{"compound": "3R-CuScO2", "system": "Ga-on-Sc substitution, 1 of 7 replaced", "method": "HISS", "remark": "doubtful: the k-points may have missed a band edge, or a crossing of bands", "calculated widest band gap in the vicinity of the Fermi level [eV]": 4.335, "calculated ε(lowest unoccupied) − ε(highest occupied) [eV]": 4.335, "experiment": "undoped CuScO2 (3-layer polytype, R-3m): optical gap 3.88 eV (powder, UV-vis absorption spectra)"}